triclinic GaSnTaS<sub>5</sub> in P1 | r2SCAN+rVV10 | cell volume per atom 22.6 Å³ per atom
orthorhombic Ca<sub>2</sub>La<sub>3</sub>Ge<sub>5</sub> in C222<sub>1</sub> | DFT-PBEsol | cell volume per atom 25.7 Å³ per atom
monoclinic AgGaSn<sub>2</sub>Bi<sub>4</sub> in Cm | r2SCAN+rVV10 | cell volume per atom 30.8 Å³ per atom
tetragonal Mn<sub>2</sub>Sc<sub>2</sub>Se<sub>5</sub> in I4/mmm | r2SCAN+rVV10 | cell volume per atom 22.7 Å³ per atom
triclinic Bi<sub>2</sub>VO<sub>4</sub> in P1 | r2SCAN+U+rVV10 | cell volume per atom 16.3 Å³ per atom
monoclinic Zn<sub>3</sub>CoTaN<sub>4</sub> in P2<sub>1</sub>/c | DFT (r2SCAN) | cell volume per atom 12.8 Å³ per atom
triclinic In<sub>2</sub>RuO<sub>5</sub> in P-1 | DFT (r2SCAN) | cell volume per atom 12.4 Å³ per atom
orthorhombic CoZnB in Pnma | DFT (r2SCAN) | cell volume per atom 9.6 Å³ per atom
Hf6V2Ge in P-62m | DFT (r2SCAN) | cell volume per atom 20.0 Å³ per atom
orthorhombic LiCN in Cmcm | DFT (r2SCAN) | cell volume per atom 8.1 Å³ per atom; vs observed: LiCN (Pnma): volume 17.69 Å³/atom (diffraction)
triclinic K<sub>9</sub>SrMo<sub>5</sub>ReO<sub>24</sub> in P1 | hybrid DFT (HSE06) | cell volume per atom 20.4 Å³ per atom
SrTiNb2N5 in P21/m | r2SCAN+rVV10 | cell volume per atom 13.1 Å³ per atom
Zr3MoN5 in P21/m | DFT (r2SCAN) | cell volume per atom 11.8 Å³ per atom
monoclinic Ba<sub>2</sub>SnO<sub>3</sub> in P2<sub>1</sub>/c | DFT (r2SCAN) | cell volume per atom 20.7 Å³ per atom
hexagonal Y<sub>3</sub>MgSn<sub>2</sub> in P-62m | DFT (r2SCAN) | cell volume per atom 27.6 Å³ per atom
delafossite EuCuO<sub>2</sub> | DFT (r2SCAN) | cell volume per atom 16.4 Å³ per atom; vs observed: volume 16.23 Å³/atom (diffraction)